Computed values

| Crystal | Space group | experiment | Functional | Remark | Result |
|---|---|---|---|---|---|
| (110)-oriented As$_2$S$_9$ surface | I2$_1$3 | - | r2SCAN+rVV10 | may be polar | surface energy 0.10 J m⁻² |
| (031)-oriented ReTlO$_4$ surface | Pbcn | - | r2SCAN+rVV10 | perhaps lowered by a distortion | surface energy 0.27 J m⁻² |
| Ru$_3$Ta | P$\bar{6}$m2 | - | r2SCAN meta-GGA | - | E$_f$ 0.04 eV/atom |
| Al$_2$BeSiO$_6$ | P$\bar{1}$ | - | HSE06 hybrid DFT | - | computed lowest direct bandgap 5.44 eV |
| Zr3Mo2N6 | P-6m2 | - | r2SCAN meta-GGA | - | calculated density 7.54 g/cc; formation energy ΔE$_{cp}$ relative to the most competing phases 274 meV atom⁻¹; cohesive energy E$_c$ 6.27 eV/atom; density of states at the Fermi energy 0.50 per eV per atom |
| K2Si2O5 | I4/m | K2Si2O5 (Cc): volume 15.15 Å³/atom (150 K, diffraction) | r2SCAN meta-GGA | - | average volume per atom 16.8 Å3/atom |
| Zn9In(CN2)10 | P1 | - | SCAN | - | net magnetization 0.00 μB/atom |
| AlTi$_4$C$_2$Cl | P6$_3$/mmc | - | r2SCAN meta-GGA | - | net magnetization 0.00 μB/atom |
| Nb$_2$BaO$_5$ | Cmmm | - | r2SCAN meta-GGA | - | average volume per atom 12.8 Å3/atom |
| HgAg$_2$GeSe$_2$S$_2$ | C2 | - | r2SCAN+rVV10 | - | computed bandgap 0.51 eV |
| Ta$_5$C$_4$N | I4/m | - | r2SCAN meta-GGA | - | net magnetization 0.00 μB/atom |
| RbSiF$_5$ | Cm | - | HSE06 hybrid DFT | - | computed bandgap 7.76 eV |
| Fe$_5$Lu$_3$O$_{12}$ | Ia$\bar{3}$d | - | r2SCAN+U | - | average volume per atom 11.6 Å3/atom |
| (010)-oriented CaCd$_3$OHS$_3$Cl surface | Pmc2$_1$ | - | HSE06, as a correction to r2SCAN+rVV10 | - | HSE06 ionisation potential (IP) for the lowest-energy facet 7.84 eV; electron affinity (EA) from the HSE06 hybrid functional 5.46 eV |
| K9Sb3H5F | P4mm | - | derived from HSE06, and from the study of doping limits (r2SCAN+rVV10, against HSE06's band edges) | - | width of the Fermi-level window between the doping limits 1.11 eV |
| CaPd3O4 | Pm-3n | band gap 0.25 eV (cubic NaPt3O4-type, ceramic, transport measurements) | HSE06 hybrid DFT | - | computed lowest direct bandgap 0.34 eV |